DFT results

With GGA-PBEsol, we obtain for a neutral oxygen self-interstitial in SnHf2GeO8 (space group Immm, no. 71) (36-atom cell, chemical potentials of the pure elements) a defect formation energy of 1.38 eV.

With r2SCAN+D3(BJ), we obtain for a sheet of InS (space group P63/mmc) (4 layers) an electron affinity of 4.64 eV.

Calculations on a sheet of α-GeS (1 layer thick) with rVV10 yield an electron affinity of 3.37 eV. In experiments on GeS (Pnma), the electron affinity is 4.11 eV (photoemission ionisation energy minus band gap).

Calculations on the (110) surface of RuFe2Ni3 (space group P4/mmm) (7.1 Å film) with GGA-PBEsol yield a density of states within about 0.2 eV of the Fermi level of 1.145 states/eV per atom, a spin polarisation near the Fermi level of -22.19 % and a largest spin moment on one atom of 2.912 μB.

Calculations on the (110) surface of rock-salt MgS (space group Fm-3m) (3.7 Å film) with GGA-PBEsol yield a mean distance to the nearest neighbour of 2.383 Å, a distance between the film's outermost nuclei of 2.121 Å and a shortest distance between two atoms of 2.383 Å.

Calculations on PdPtTe4 (space group P21/c, no. 14) with GGA-PBEsol yield a lattice constant a of 6.597 Å, a lattice constant b of 6.587 Å, a lattice constant c of 6.567 Å, a density of 9.449 g/cm³, a mean distance to the nearest neighbour of 2.705 Å and a β of the conventional cell of 90.84 °.

With GGA-PBE, we obtain for Al5GaAs5P (space group Pmm2, no. 25) a hole mass (harmonic mean over directions) of 0.346 m_e, a shear modulus (Hill average) of 41.24 GPa, a Young's modulus (Hill average) of 103.1 GPa, a highest zone-centre vibration of the computed cell of 409.3 cm⁻¹, an energy of mixing from GaAl5As6 and GaAl5P6 in the Pmm2 structure of 1.888 meV/atom and a Poisson's ratio (Hill average) of 0.250.

Calculations on a sheet of TaVS5 (space group Pmm2) (1 layer) with GGA-PBE (remark: doubtful) yield a work function of 5.78 eV.

Calculations on the (110) surface of zinc-blende AlAs (space group F-43m) (14.1 Å film) with GGA-PBEsol yield an electron affinity of 4.61 eV. Measurements on AlAs (F-43m) find an electron affinity of 3.5 eV (300 K).

With GGA-PBEsol, we obtain for a (001) slab of pyrite-type PdSb2 (slab thickness = 6.5 Å) a mean distance to the nearest neighbour of 2.568 Å, a distance between the film's outermost nuclei of 4.380 Å and a shortest distance between two atoms of 2.565 Å.

With r²SCAN, we obtain for PdSeS (space group Pca21, no. 29) (remark: doubtful: it relaxed to a cell whose proportions differ from the given one's by over 8%) a volume of 21.7 Å³ per atom.

With r2SCAN+D3(BJ), we obtain for neutral antisite sulfur on the selenium sublattice (next to 2 Hf and 1 Zr) in ZrHfS2Se2 (space group Pm, no. 6) (24-atom simulation cell) a mean outward shift of the defect site's first shell of neighbours of -0.023 Å and a largest shift of a host atom of 0.026 Å.

Calculations on a (11-20) slab of Al5P3N2 (space group R3m, no. 160) (slab thickness = 5.4 Å) with r²SCAN (remark: doubtful: it includes the strain energy of another functional's geometry) yield a surface energy of 0.85 J/m².

With GGA-PBEsol, we obtain for a sheet of PtTe2 an ionization potential of 4.83 eV.

With SevenNet-0 (machine-learned potential), we obtain for Ga9In2AlN12 (space group Cm, no. 8) a longitudinal speed of sound in a polycrystal of 6.862 km/s, a transverse speed of sound in a polycrystal of 3.700 km/s and an elastic Debye temperature of 532.9 K.

With GGA-PBEsol, we obtain for neutral antisite arsenic on the copper sublattice in CuZrSiAs (space group P4/nmm, no. 129) (32-atom simulation cell) a density of states within about 0.4 eV of the Fermi level of 0.287 states/eV per atom.

Calculations on a (11-20) slab of ordered Ga0.25In0.75As (space group R3m, no. 160) (slab thickness = 4.3 Å) with HSE06+D3(BJ)-ATM yield an electron affinity of 3.45 eV.

With GGA-PBE, we obtain for CsCl-type GaIr a volume of 14.3 Å³ per atom. As measured, GaIr (Pm-3m) has a volume of 13.55 Å³/atom (diffraction).

With r²SCAN, we obtain for rock-salt LiBr a lattice constant a of 5.480 Å. When it is measured, a = 5.5 Å (rock-salt, powder X-ray diffraction).

With GGA-PBE, we obtain for BiRh2Zr2Sb (space group R3m, no. 160) a volume of 21.7 Å³ per atom.

With GGA-PBEsol, we obtain for HgMg2S2Se (space group P3m1, no. 156) a lattice constant a of 4.120 Å and a lattice constant c of 10.05 Å.

With LDA, we obtain for a neutral gallium monovacancy in Ga4Ti2Y (space group I4/mmm, no. 139) (28-atom cell, chemical potentials of the pure elements) a defect formation energy of 2.35 eV.

Calculations on TiSi2-type Al2Ru with HSE06@PBE yield a calculated widest gap near the Fermi level of 0.548 eV and a calculated gap between filled and empty levels of 0.548 eV. Measurements on Al2Ru (Fddd) find a band gap of 0.3 eV (polycrystal, 95% dense, Arrhenius fit of resistivity above 500 K).

With GGA-PBEsol, we obtain for a (11-20) slab of Sn2AuPt (space group P-3m1, no. 164) (slab thickness = 8.6 Å) a calculated band gap of 0.00 eV.

Calculations on a neutral oxygen self-interstitial in ordered Cd0.5Zn0.5O (space group R3m, no. 160) (28-atom simulation cell) with GGA-PBE yield a calculated gap between filled and empty levels of 0.125 eV.

With GGA-PBEsol, we obtain for a (11-20) slab of HfCaO2F2 (space group R3m, no. 160) (slab thickness = 7.4 Å) an ionization potential of 5.57 eV.

Calculations on a sheet of Sn2S3Se (space group Cm) (4 layers) with r2SCAN+D3(BJ) (remark: doubtful) yield a mean electron mass of 0.38 electron masses.

Calculations on the (11-20) surface of InAlPAs (space group R3m) (6.2 Å film) with RPBE+D3 (remark: doubtful: it includes the strain energy of another functional's geometry) yield a surface energy of 0.74 J/m².

Calculations on a neutral phosphorus monovacancy (site 3 of 6) in ordered Ga0.5Al0.5P (space group Cm, no. 8) (36-atom cell, chemical potentials of the pure elements) with GGA-PBEsol yield a defect formation energy of 3.82 eV.

Calculations on a (0001) slab of Sn2Li5 (space group R-3m, no. 166) (slab thickness = 13.2 Å) with GGA-PBE yield a density of states within about 0.2 eV of the Fermi level of 0.478 states/eV per atom.

Calculations on ordered SnAs0.75P0.25 (space group Pm-3m, no. 221) with PET-OMAD-S (machine-learned potential) yield a transverse speed of sound in a polycrystal of 2.229 km/s and an elastic Debye temperature of 261.9 K.

With rSCAN, we obtain for a (100) slab of ordered Hf0.5Ti0.5O2 (space group I-4m2, no. 119) (slab thickness = 7.8 Å) an electron affinity of 3.93 eV.